Calculated properties

[DFT (PBEsol)] monoclinic Ac₄N₂Se₃ (C2/m) (remark: doubtful): average electronic part of the relative permittivity = 7.509, static refractive index n(0) averaged over directions = 2.740
[PET-OMAD-S (machine-learned potential)] HfZr2BC (C2/c): shear sound speed (polycrystalline) = 3.194 km s⁻¹, θD from elastic constants = 419.1 K
[HSE06 hybrid DFT] tetragonal Zn₂GeO₄ (I4̄2m), in the Zn₂SiO₄ lattice: calculated E_gap = 4.1 eV [experimental value: unstrained Zn2GeO4 (R-3): band gap 4.68 eV]
[HSE06 hybrid DFT] cubic HfNi₄Au (F4̄3m): V/N = 13 Å³/atom
[MACE-MPA-0 (machine-learned potential)] tetragonal PtLi₂In (P4/mmm) (remark: without LO-TO splitting): highest-frequency Γ mode without LO–TO splitting = 392 cm-1
[r2SCAN meta-GGA] C15 ZrCo2 (Fd-3m), -1.6% uniaxial strain along [001]: (ρλ)_c = 8.562 10⁻¹⁶ Ω m², E(ε) − E(0) = 2.308 meV/atom, tension-positive uniaxial stress = -3.452 GPa
[PET-OMat-S+D3(BJ) (machine-learned potential)] Li2TeI6 (R-3): V/N = 34 Å³/atom
[r2SCAN meta-GGA] Al4PAs3 (Pm): bulk modulus = 80 GPa
[TASK] monoclinic ordered Ga₀.₂₅Al₀.₇₅N (C2/m): calculated E_gap = 5.0 eV [experimental value: Ga0.25Al0.75N (alloy, wurtzite, P63mc): band gap 5.25 eV (film, 300 K, deep-UV photoluminescence)]
[HSE06 hybrid DFT] rhombohedral CdPb₃S₃Se (R3m): calculated E_gap = 1.1 eV
[HSE12] rhombohedral ordered Cd₀.₅Hg₀.₅Se₀.₅Te₀.₅ (R3m): calculated E_gap = 0.4 eV
[DFT (PBEsol)] La3Zn3SiGe2 (R32): mean density of states in a window of roughly ±0.4 eV centred on EF = 0.656 states/eV per atom, modulus of rigidity (Hill average) = 59.67 GPa, Young's modulus (Voigt–Reuss–Hill average) = 143.2 GPa, highest Γ-point phonon frequency of the simulation cell = 325.1 cm-1, ΔE_mix vs. P6̄m2 LaZnSi and P6̄m2 LaZnGe = -0.590 meV/atom, Poisson's ratio from the Hill-averaged bulk and shear moduli = 0.200
[rVV10] HfZr3F8 (R3m): frequency of the lowest Γ-point optical mode (negative values denote imaginary frequencies) = 132.2 cm-1
[r2SCAN meta-GGA] monoclinic LiO₈ (Cm): unit-cell parameter a = 7.901 Å, unit-cell edge length c = 4.934 Å, crystallographic density Dx = 2.414 g/cm³, conventional unit-cell parameter β = 127.0 degrees
[DFT (PBEsol)] orthorhombic Ba₃Mg₄O₇ (Immm) (remark: without LO-TO splitting): highest-frequency Γ mode without LO–TO splitting = 615 cm-1
[DFT-LDA] B8 BaO: V/N = 20 Å³/atom
[HSEsol+SOC] cubic Zr₃TiC (Pm3̄m): Poisson's ratio from the Hill-averaged bulk and shear moduli = 0.278, isotropic aggregate VP = 6.385 km s⁻¹, shear sound speed (polycrystalline) = 3.543 km s⁻¹, θD from elastic constants = 444.5 K
[r2SCAN meta-GGA] tetragonal Cs₂CdCl₃I (I4mm), in the Cs₂PbCl₃I lattice (remark: without LO-TO splitting): highest-frequency Γ mode without LO–TO splitting = 239 cm-1
[DFT (PBEsol)] tetragonal BaCuTe₂ (I4̄m2): unit-cell parameter a = 4.446 Å, unit-cell edge length c = 11.73 Å, crystallographic density Dx = 6.531 g/cm³, average nearest-neighbor distance = 2.808 Å
[r2SCAN+SOC] orthorhombic Nb₂N (Pnnm): V/N = 13 Å³/atom
[DFT (PBEsol)] CaC2-type YC₂: frequency of the lowest Γ-point optical mode (negative values denote imaginary frequencies) = 339.7 cm-1
[r2SCAN meta-GGA] CaIrRuGe2 (I-4m2): frequency of the lowest Γ-point optical mode (negative values denote imaginary frequencies) = 128.0 cm-1
[r2SCAN meta-GGA] tetragonal BaMnGa₂Ge (P4/mmm), (100) in-plane biaxial strain of -1.2% (remark: without LO-TO splitting): highest-frequency Γ mode without LO–TO splitting = 353 cm-1
[r2SCAN+rVV10] trigonal WVS₃Se (P3m1): E_form = -1.0 eV atom⁻¹